First-principles data

When CaFeOS in P21 (+1.2% biaxial strain in the (100) plane) is calculated with HISS, the maximum spin magnetic moment on a single atom is 3.379 Bohr magnetons, the energy relative to the unstrained structure is 2.302 meV per atom and the direction-averaged in-plane stress σ$_{ip}$ (positive for tension) is 1.710 GPa.
When tetragonal BaCuF$_4$ in P4/mbm, No. 127 is calculated with r2SCAN, the maximum spin magnetic moment on a single atom is 0.769 Bohr magnetons.
We ran PBEsol on rhombohedral manganese fluorotitanate in R$\bar{3}$, No. 148 (at the lattice parameters of MnNiF$_6$) and found that its maximum spin magnetic moment on a single atom is 4.189 Bohr magnetons.
We ran rMS-RPBEl on BaMoPO₆ in P312 (remark: not the ground state) and found that its maximum spin magnetic moment on a single atom is 0.833 Bohr magnetons.
When rhombohedral MgLa$_2$VO$_6$ in R$\bar{3}$, No. 148 is calculated with M06-SX, the maximum spin magnetic moment on a single atom is 0.977 Bohr magnetons.
When orthorhombic MnCd$_3$O$_4$ in Pmmm, No. 47 (at the lattice parameters of MgCd$_3$O$_4$) is calculated with HSE06, the maximum spin magnetic moment on a single atom is 4.480 Bohr magnetons.
When RuAg4 in R-3m (on the lattice of RuPt4) is calculated with r²SCAN+rVV10 (remark: doubtful), the maximum spin magnetic moment on a single atom is 1.238 Bohr magnetons.
We ran optB86b-vdW on rhombohedral Li$_2$ReCl$_6$ in R$\bar{3}$, No. 148 and found that its maximum spin magnetic moment on a single atom is 2.334 Bohr magnetons.
When rhombohedral nickelous oxide in R$\bar{3}$m, No. 166 is calculated with mBEEF, the maximum spin magnetic moment on a single atom is 1.571 Bohr magnetons. In experiments on it, the ordered moment is 2 μB (rhombohedral, for Ni, neutron diffraction).
When AuCrO2 in R-3m is calculated with PBEsol (remark: not the ground state), the maximum spin magnetic moment on a single atom is 2.522 Bohr magnetons.
We ran PBEsol+SOC on Li3RhO4 in Cmmm and found that its maximum spin magnetic moment on a single atom is 0.934 Bohr magnetons and its max. abs. orbital moment on a single atom is 0.022 Bohr magnetons.
We ran HSE06+D3(BJ) on monoclinic Re$_3$S$_3$SeTe$_2$ in Cm, No. 8 and found that its maximum spin magnetic moment on a single atom is 0.531 Bohr magnetons.
We ran r2SCAN on tetragonal Rb$_2$MoF$_4$Br$_2$ in I4/mmm, No. 139 (remark: doubtful: two programs disagree under PBEsol) and found that its maximum spin magnetic moment on a single atom is 1.201 Bohr magnetons.
When rhombohedral bismuth iron oxide (uniaxially strained by -0.5% along [0001]) is calculated with PBEsol+U, the maximum spin magnetic moment on a single atom is 4.268 Bohr magnetons. In experiments on unstrained BiFeO3 (R3c), the ordered moment is 3.8 μB (for Fe, approximate).
We ran r2SCAN on Fr2MoOBr5 in I4mm (on the lattice of Fr2MoOCl5) and found that its maximum spin magnetic moment on a single atom is 0.471 Bohr magnetons.
We ran PBEsol on AgMn2GaTe4 in I-42m (on the lattice of AgMn2InTe4) and found that its maximum spin magnetic moment on a single atom is 4.175 Bohr magnetons.
We ran PBEsol on hexagonal GdCuO$_2$ in P6$_3$/mmc, No. 194 (biaxially strained by -1% in the (0001) plane) and found that its maximum spin magnetic moment on a single atom is 6.839 Bohr magnetons, its energy relative to the unstrained structure is 1.822 meV per atom and its direction-averaged in-plane stress σ$_{ip}$ (positive for tension) is -1.876 GPa.
We ran SCAN on rhombohedral La$_2$TiInO$_6$ in R$\bar{3}$, No. 148 and found that its maximum spin magnetic moment on a single atom is 0.782 Bohr magnetons.
When YMoO3 in Pnma (+2.4% uniaxial strain along [001]) is calculated with r2SCAN (remark: not the ground state), the maximum spin magnetic moment on a single atom is 1.925 Bohr magnetons, the energy relative to the unstrained structure is 3.326 meV per atom and the uniaxial normal stress (compression negative) is 3.673 GPa.
We ran TM on cubic Ba$_2$IrNiO$_6$ in Fm$\bar{3}$m, No. 225 and found that its maximum spin magnetic moment on a single atom is 1.709 Bohr magnetons.
When Cs2NaFeCl6 double perovskite in Fm-3m is calculated with B1WC, the maximum spin magnetic moment on a single atom is 4.025 Bohr magnetons. As measured, Cs2NaFeCl6 (Fm-3m) has an ordered moment of 3.4 μB (for Fe, 1.5 K, neutron powder diffraction).
When Cu₂CoSiS₄ in I4̄2m is calculated with HSE06 (remark: not the ground state), the maximum spin magnetic moment on a single atom is 2.583 Bohr magnetons.
When orthorhombic Fr$_2$Mn$_2$BrCl$_5$ in Amm2, No. 38 (uniaxially strained by +1.6% along [100]) is calculated with AM05+U (remark: not the ground state), the maximum spin magnetic moment on a single atom is 4.614 Bohr magnetons.
We ran HSE06 on rhombohedral FeScF$_6$ in R$\bar{3}$, No. 148 (at the lattice parameters of FeAuF$_6$) and found that its maximum spin magnetic moment on a single atom is 4.297 Bohr magnetons.